Calculated properties

[PET-OMAD-S+D3(BJ) (machine-learned potential)] C14H6Mn2O6 (P-1), under 3 GPa: volume per atom = 10 Å³/atom [experiment: C14H6Mn2O6 (P-1) at ambient pressure: volume 12.14 Å³/atom (150 K, diffraction)]
[vdW-DF-C09] NiCu4Ag2In2 (C2/m) (remark: doubtful: it includes the strain energy of another functional's geometry): formation energy per atom = 0.1 eV per atom
[PET-MAD-S 1.6 (machine-learned potential)] MoWPt4 (C2/m), +0.8% biaxial strain in the (100) plane: energy relative to the unstrained structure = 2.927 meV/atom, average in-plane stress (tensile positive) = 3.868 GPa
[SevenNet-l3i5 (machine-learned potential)] BaV4O6 (P4/mmm) (remark: without LO-TO splitting): top zone-centre optical mode = 561 1/cm
[hybrid DFT (HSE06)] AuSnSb (F-43m): density of states within about 0.2 eV of the Fermi energy = 0.239 states/eV per atom, avg. Fermi velocity vF = 7.262 10⁵ m/s
[DFT (r2SCAN)] NaHg2GaS4 (Ama2) (remark: doubtful): mh* (harmonic average over directions) = 0.620 mₑ
[DFT-PBEsol] Sc3As2Bi (P63/mmc): density of states within about 0.4 eV of the Fermi energy = 0.364 states/eV per atom
[PET-MAD-S 1.6+D3(BJ) (machine-learned potential)] TiSn3SSe7 (P3m1), (0001) plane strained biaxially by -0.75%: energy relative to the unstrained structure = 1.223 meV/atom, average in-plane stress (tensile positive) = -1.078 GPa